Computed values

With PBE0@PBE, we obtain for a sheet of Sb2Se2Te [R3m] (1 layer) a calculated energy band gap of 1.61 eV.
When GaAl3N4 (alloy, P63mc) is measured, the band gap is 5.2 eV (film, doped, 295 K, photoluminescence). With HSE06@PBE, we obtain for the (010) surface of GaAl3N4 [Cm] (4.7 Å film) a calculated energy band gap of 3.07 eV.
With DFT (r2SCAN), we obtain for the (010) surface of Ti2CrN3 [Immm] (8.3 Å film) a calculated energy band gap of 0.00 eV.
Calculations on Zr₆CN₅ (100) [C2/m] (slab thickness = 4.8 Å) with PW91 yield a calculated energy band gap of 0.00 eV.